monoclinic Au2InGaSe2Te2 (C2) / r2SCAN meta-GGA (remark: doubtful: this method may have relaxed the cell to another structure than the given one) / calculated smallest direct gap: 0.272 eV
monoclinic NbVO5 (Cc), +3% axial strain in the [010] direction / r2SCANh / calculated smallest direct gap: 3.243 eV
rhombohedral Rb2KAg3Bi2 (R-3m) / r2SCAN50 / calculated smallest direct gap: 3.766 eV
monoclinic Al2Ga3N3As2 (C2), (001)-plane biaxial strain: -1.5% / HSE06 hybrid DFT / calculated smallest direct gap: 2.214 eV / hole mass (harmonic mean over directions): 1.273 m_e / energy relative to the unstrained cell: 5.194 meV/atom / mean in-plane stress, positive in tension: -3.639 GPa
monoclinic cyanobenzene (Pc) / GW (G₀W₀@HSE06) / calculated smallest direct gap: 6.468 eV
trigonal ZnHgSSe (P3m1), (10-10)-plane biaxial strain: -3% / evGW0@r2SCAN / calculated smallest direct gap: 1.202 eV
rhombohedral Mg2GaAl3O8 (R3m), (10-10)-plane biaxial strain: -2.4% / HSE06 hybrid DFT / calculated smallest direct gap: 5.793 eV / energy relative to the unstrained cell: 14.54 meV/atom / mean in-plane stress, positive in tension: -10.16 GPa
YLuCd2P2O2 (P2/m) / BEEF-vdW / calculated smallest direct gap: 0.941 eV
tetragonal K2MgCl2I2 (I4/mmm), at 0.5 gigapascals / GW (G₀W₀@PBEsol) / calculated smallest direct gap: 6.016 eV / median energy of the optical transitions: 10.41 eV
triclinic C6H11NO5 (P1), at 1 gigapascals / vdW-DF3-opt1 / calculated smallest direct gap: 4.582 eV
tetragonal xenon tetrafluoride (I4/m), at 2 gigapascals / GLLB-SC / calculated smallest direct gap: 5.370 eV
antifluorite magnesium germanide, -1% axial strain in the [001] direction / MN12-SX / calculated smallest direct gap: 1.176 eV / median energy of the optical transitions: 2.735 eV; vs experiment: unstrained Mg2Ge (antifluorite, Fm-3m): smallest direct gap = 1.64 eV (E0 transition at k = 0, tentative assignment, electroreflectance)
cubic K3SeF (Pm-3m) / DFT (PBEsol) / calculated smallest direct gap: 2.279 eV
triclinic C2BrNO (P-1), in the unit cell of C2ClNO / evGW0@r2SCAN / calculated smallest direct gap: 6.222 eV
delafossite CuInO2 (R-3m), -1.5% uniaxial strain along [1-100] / HSE06 hybrid DFT / calculated smallest direct gap: 2.640 eV
zinc-blende Si0.5Ge0.5 / GFN1-xTB (tight binding) / calculated smallest direct gap: 1.857 eV
monoclinic Ti2P2O9 (P21/c), -0.8% axial strain in the [010] direction / DD-RSH-CAM / calculated smallest direct gap: 7.455 eV
tetragonal Na2Zn2AsP (P-4m2) / DFT (PBEsol) / calculated smallest direct gap: 0.235 eV
triclinic C18H16N2O4 (P-1), (100)-plane biaxial strain: -1% / vdW-DF-cx / calculated smallest direct gap: 2.632 eV
tetragonal CuPS3 (P42/mnm) / SCAN0 / calculated smallest direct gap: 3.107 eV; vs experiment: band gap = 2.2 eV (298 K, UV-vis diffuse reflectance)
PbNb6O16 (Amm2) / r2SCAN meta-GGA / calculated smallest direct gap: 2.731 eV
tetragonal zinc tantalate (P42/mnm), (100)-plane biaxial strain: +1.5% / DFT (PBEsol) / calculated smallest direct gap: 2.729 eV; vs experiment: unstrained ZnTa2O6 (Pbcn): band gap = 4.36 eV
tetragonal ordered Ba0.25Ca0.75S (P4/mmm) / RS-DDH / calculated smallest direct gap: 3.470 eV
Al6NP4As (P3m1), at 2 GPa / r2SCAN meta-GGA / calculated smallest direct gap: 0.715 eV
K2TeO4 (I4/mmm) / HSE06 hybrid DFT / calculated smallest direct gap: 3.550 eV / hole mass (harmonic mean over directions): 2.280 m_e
monoclinic In2Ga3P4As (Cm), at 2 gigapascals / DFT (PBEsol) / calculated smallest direct gap: 0.927 eV
monoclinic ordered Zr0.5Hf0.5Se2 (P2/m) / r2SCAN+D3(BJ) / calculated smallest direct gap: 0.867 eV
HgPbSeTe (R3m) / PBEsol0 / calculated smallest direct gap: 1.210 eV
tetragonal mercury chromite (I41/amd), (100)-plane biaxial strain: -3% / DFT (PBEsol) (remark: doubtful: the gap is so narrow that the bands may be crossed or inverted) / calculated smallest direct gap: 0.342 eV
Cs2PtF6 (P-3m1) / GW (G₀W₀@PBE) / calculated smallest direct gap: 6.457 eV
rhombohedral Sr3Bi2O8 (R-3m) / HSE06 hybrid DFT / calculated smallest direct gap: 2.891 eV
orthorhombic Ba2HgAs2 (Cmc21), (001)-plane biaxial strain: -1.6% / evGW@r2SCAN / calculated smallest direct gap: 0.480 eV